Calculated properties

the LaNiZnSi(100) surface [Cmmm, no. 65] (8.3 Å film) was studied in PBE, where its average nearest-neighbor distance ⟨dNN⟩ equals 2.543 Å, its slab thickness between the outermost nuclei equals 6.647 Å and its separation of the closest pair of atoms equals 2.314 Å.
Rb₂LiInCl₆ [Fm3̄m, no. 225] was studied in LDA (remark: doubtful: it includes the strain energy of another functional's geometry), where its formation energy from the elements equals -1.83 eV per atom.
the CdHgZnTe₃(010) surface [Imm2, no. 44] (4.6 Å film) was studied in PBE, where its average nearest-neighbor distance ⟨dNN⟩ equals 2.702 Å, its slab thickness between the outermost nuclei equals 2.792 Å and its separation of the closest pair of atoms equals 2.595 Å.
A neutral Ti vacancy (V_Ti) (site 2 of 3) in Ti₃NbAl₂C₂ [P3m1, no. 156] (32-atom cell, from the pure elements) was studied in PBE, where its energy of formation equals 5.65 eV.
Within r2SCAN, W₂HfSnS₈ [Pmm2, no. 25] (remark: doubtful: it includes the strain energy of another functional's geometry) is found to have a formation energy from the elements of -0.72 eV per atom.
PtPdNi₂Si₄ [Pm, no. 6] was studied in LDA (remark: doubtful: it includes the strain energy of another functional's geometry), where its formation energy from the elements equals -0.64 eV per atom.
Within r2SCAN, PdTeSe [P2₁3, no. 198] is found to have a DOS near EF (about ±0.4 eV) of 0.531 states/eV per atom and an excess enthalpy over a mechanical mixture of Pa3̄ PdTe₂ and Pa3̄ PdSe₂ of -5.455 meV per atom.
A neutral Te vacancy in wurtzite ZnTe [P63mc] (under +1% of biaxial strain in the (0001) plane, 36-atom cell, Zn-rich) was studied in PBE, where its energy of formation equals 2.03 eV.
Within PBEsol, AlIn2GaTe2Se2 [C2] is found to have a calculated band gap Eg of 0.00 eV.
Within LDA (VWN), the hcp Ru(101̄0) surface (11.7 Å film) (remark: doubtful: it includes the strain energy of another functional's geometry) is found to have a surface energy of 3.56 J/m².
An O substitutional on N (O_N) (site 2 of 2) in δ3-MoN (12.5% O) was studied in PBE, where its DOS near EF (about ±0.4 eV) equals 0.387 states/eV per atom.
Within AM05, the CdAs₂O₆(112̄0) surface [P3̄1m, no. 162] (7.3 Å film) (remark: doubtful: it includes the strain energy of another functional's geometry) is found to have a surface energy of 1.09 J/m².
Within HSE06@PBE, the InGaPAs(112̄0) surface [R3m, no. 160] (8.3 Å film) is found to have an IP of 5.48 eV.
The (110) surface of LaO [Fm-3m] (5.4 Å film) was studied in PBE, where its workfunction equals 2.36 eV.
the rutile TiO₂(001) surface [P4₂/mnm, no. 136] (8.9 Å film) was studied in WC, where its IP equals 6.35 eV. Experiment gives it an ionisation energy of 7.36 eV (single crystal, (001) face, photoelectron spectroscopy).
A neutral Al vacancy (next to 1 As and 3 Sb) in InAl2Sb2As [P3m1] (24-atom cell) was studied in PBEsol, where its calculated energy separation between the highest filled and lowest empty states equals 0.000 eV.
A neutral Ta vacancy (V_Ta) in a sheet of TaS₂ (36-atom cell) was studied in WC (remark: doubtful), where its DOS near EF (about ±0.4 eV) equals 0.597 states/eV per atom.
A (110) slab of InP (about 8 Å thick) was studied in PBE+D4, where its electron affinity equals 3.89 eV.
Within PBEsol, a Sb substitutional on Se (Sb_Se) in Mn₂SSe [R3̄m, no. 166] (1 in 7) is found to have a lattice constant a of 3.636 Å, a c of 17.85 Å, an average distance from the dopant site to its 6 nearest neighbors of 2.769 Å and a relative change in mean atomic volume of -0.547 %.
Within rev-vdW-DF2, the Ga₃AlN₄(112̄0) surface [P3m1, no. 156] (7.9 Å film) is found to have an IP of 5.98 eV.
A sheet of 1T-TiSe2 [P-3m1] (4 layers) was studied in PBEsol, where its workfunction equals 5.40 eV.
Within r2SCAN, the (010) surface of marcasite FeTe2 [Pnnm] (15.6 Å film) (remark: doubtful) is found to have a workfunction of 4.89 eV.
the ε-In₂S₃(0001) surface (11.9 Å film) was studied in PBEsol (remark: doubtful: it includes the strain energy of another functional's geometry), where its surface energy equals 0.20 J/m².
Within r2SCAN, spinel MgRh2O4 [Fd-3m] (remark: doubtful: it includes the strain energy of another functional's geometry) is found to have a formation energy from the elements of -1.49 eV per atom.